Simulation summary

| Formula | Space group | System | Method | V/N [Å^3/atom] | experiment |
|---|---|---|---|---|---|
| cubic In2Ni | Fm-3m | - | DFT (r2SCAN) | 19.5 | - |
| Sc5AlN6 | Pmmm | - | hybrid DFT (HSE06) | 10.8 | - |
| delta-NW | P-6m2 | +2% biaxial strain in the (10-10) plane | DFT (r2SCAN) | 10.5 | unstrained NW (P-6m2): volume 10.23 Å³/atom (diffraction) |
| triclinic AsGa4In2NP4 | P1 | - | DFT (PBEsol) | 20.3 | - |
| tetragonal AlPtW | P4/nmm | - | DFT (LDA) | 14.9 | - |
| ilmenite CdSnO3 | R-3 | -1.2% biaxial strain in the (10-10) plane | DFT (LDA) | 12.5 | - |
| cubic GaN2Ti7 | Fm-3m | - | DFT (PBEsol) | 13.8 | - |
| trigonal AuNiSn2 | P-3m1 | - | r2SCAN+rVV10 | 19.3 | - |
| monoclinic SSeTe2W2 | Pm | - | r2SCAN+rVV10 | 22.5 | - |
| tetragonal Ba3Se5Si | I4/mcm | - | MACE-MPA-0+D3(BJ) (machine-learned potential) | 29.5 | - |
| monoclinic In2Se2Te2Zn | C2 | - | DFT (PBEsol) | 29.8 | - |
| ω-Nb | - | +1.5% uniaxial strain along [1-100] | WC | 18.0 | unstrained Nb (Im-3m): volume 17.98 Å³/atom (diffraction) |
| ScSnSbTe4 | R3m | - | SCAN+rVV10 | 31.3 | - |
| orthorhombic CoMo4Nb | Cmm2 | - | PET-MAD-S 1.6 (machine-learned potential) | 15.1 | - |
| tetragonal Ge4Ni2VZr | P4mm | - | DFT (PBEsol) | 14.6 | - |
| hexagonal InPd2Zr | P6_3/mmc | - | r2SCAN+rVV10 | 18.4 | - |
| cubic Co2FeGa | Fm-3m | +0.75% uniaxial strain along [111] | DFT (PBEsol) | 11.2 | unstrained Co2FeGa (Fm-3m): volume 11.80 Å³/atom (diffraction) |
| β-Sn | - | +0.5% uniaxial strain along [100] | hybrid DFT (HSE06) | 27.4 | unstrained Sn (I41/amd): volume 27.05 Å³/atom (diffraction) |
| Ti2Pt2Au2InAl | P-4m2 | - | DFT (PBEsol) | 16.3 | - |
| Ge3Se | Cmcm | - | DFT (r2SCAN) | 20.6 | - |
| RbKTl2Cl4 | P2/m | - | mBEEF | 34.8 | - |
| tetragonal AgBi2CuSe4 | I-4 | at 4 GPa | PBEsol+U | 27.0 | - |
| tetragonal Cu3W2Zn | P4/mmm | - | optB86b-vdW | 13.4 | - |
| tetragonal Al2As2InP | I-4m2 | at 3 GPa | MS2 | 22.8 | - |